Within r2SCAN+rVV10, ilmenite-type NiMnO₃ is found to have a calculated band gap of 1.76 eV. Experimentally, NiMnO3 (rhombohedral, R-3) has a band gap of 2.2 eV (nanostructure, UV-visible absorption). Sn₇Si [P3m1] (biaxially strained by +0.75% in the (0001) plane) was studied in DFT-PBEsol, where its calculated band gap equals 0.00 eV. Within DFT-PBE, SnMgK₂F₆ [Fm3̄m] (under 5 GPa pressure) is found to have a density of 3.585 g cm⁻³, a nearest-neighbor distance averaged over all atoms of 2.206 Å and a ⟨dNN⟩ (Sn site, 4-fold coordination) of 2.307 Å. Within DFT (LDA), zirconium tetrachloride [P2/c] is found to have a V/N of 24.8 A^3/atom. In experiments on ZrCl4 (P2/c), the volume is 27.82 Å³/atom (diffraction). Within optB88-vdW, Zn₂HgCd₃Se₆ [P3m1] is found to have a calculated band gap of 0.18 eV. Within r2SCAN+rVV10, Fe₂SeTe [P4mm] (biaxially strained by -1.2% in the (001) plane) is found to have a calculated band gap of 0.00 eV. CoZnO2 [P3m1] (-3% biaxial strain in the (0001) plane) was studied in DFT-PBEsol (remark: not the ground state; doubtful: the average over energy may be far from the value at the Fermi level itself, and can even change the other way), where its electronic density of states near the Fermi level (within about 0.2 eV) equals 0.578 states/eV per atom. Within DFT-PBE, PdTl₂Cl₄ [P4/mmm] (remark: without LO-TO splitting) is found to have a maximum zone-center phonon frequency (no LO-TO splitting) of 307 cm⁻¹. In experiments on PdTl2Cl4 (P4/mmm), the highest zone-centre phonon is 325.5 cm⁻¹ (powder, far-infrared absorption).